Calculated properties

Task: estimate the PET-OMat-S (machine-learned potential) result for HfZr3O8 (I-42m, #121).
Answer: volume 11.5 Å³/atom

Q: What does SevenNet-0 (machine-learned potential) give for Cd3Mg2Se3Te2 (R3m, #160) (at 4 GPa)?
A: The volume is 23.2 Å³/atom.

Q: What does PBEsol give for Ga3Y4BN8 (P3m1, #156)?
A: The volume is 14.0 Å³/atom.

Q: What does PBEsol give for Ti2Al2C3 (C2/m, #12)?
A: The volume is 11.2 Å³/atom.

Q: What does rev-vdW-DF2 give for TlSiTe3 (C2/m, #12)?
A: The volume is 31.9 Å³/atom.

Q: What does r2SCAN give for Sc2Co2Ge3 (Cmcm)?
A: The volume is 15.5 Å³/atom.

Q: What does r2SCAN give for FePt2Ni (P4/mmm)?
A: The volume is 13.5 Å³/atom.

Q: What does r2SCAN give for niobium mononitride (NbN) (I41md, #109)?
A: The volume is 10.9 Å³/atom.
As measured, NbN (Fm-3m) has a volume of 10.57 Å³/atom (diffraction).

Q: What does r²SCAN+rVV10 give for RhCuAl4 (C2/m, #12)?
A: The volume is 13.9 Å³/atom.

Q: What does HSE06+D3(BJ) give for NbPt4Se8Te2 (P3m1, #156) (remark: doubtful: it relaxed to a cell whose proportions differ from the given one's by over 8%)?
A: The volume is 20.4 Å³/atom.

Task: estimate the rVV10 result for TaPt2SSe5 (P3m1, #156).
Answer: volume 22.2 Å³/atom

Task: estimate the HSE06 result for CsCuF6 (R-3, #148).
Answer: volume 17.9 Å³/atom